First-principles data

When the CuPt-ordered Al0.5Ga0.5As(11-20) surface (8.0 Å thick film) is calculated with PBEsol, the EA is 4.21 eV.
When Ti3CN2 (P-3m1) is calculated with PBE, the N(E) within ~0.4 eV of EF is 0.364 states/eV per atom.
We ran PBEsol on Ca2AsCl (P3m1) and found that its volume per atom is 29.1 Å³ per atom.
When the ordered Cd0.6Zn0.4S0.6Se0.4(11-20) surface (R3m) (6.1 Å thick film) is calculated with PBEsol, the ionization energy is 5.80 eV.
When the (100) surface of HfTiO4 (C2/m) (5.0 Å film) is calculated with PBEsol, the surface energy is 1.28 J/m².
When tantala (Ta2O5) (Cmmm) is calculated with PBE, the volume per atom is 14.1 Å³ per atom. Experimentally, Ta2O5 (Pmmm) has a volume of 12.73 Å³/atom (diffraction).
When a F_N center (next to 4 Ta and 2 W) in WTaN2 (Pmm2) (doped with 25% fluorine) is calculated with PBEsol, the N(E) within ~0.4 eV of EF is 0.502 states/eV per atom.
We ran PBE on a neutral V_Ga center (next to 4 As) in AlGa2As2Sb (Imm2) (30-atom supercell, referenced to the pure elements) and found that its ΔEf is 3.13 eV.